## PuAl2 (Fd-3m)
rev-vdW-DF2 results
remark: not the ground state
near-Fermi-level density of states (DOS, window half-width ≈ 0.2 eV): 1.887 states/eV per atom
electron spin polarization in an energy window around E_F: 73.48 %
largest local magnetic moment (spin contribution): 5.178 μ_B

## PtNi (R-3m, #166), spins ferromagnetic
RPA@PBEsol results
remark: doubtful: it includes the strain energy of another functional's geometry
ΔE_f: -0.09 eV/atom
measured: PtNi (P4/mmm): formation enthalpy -19 kJ/mol (298 K, calorimetry)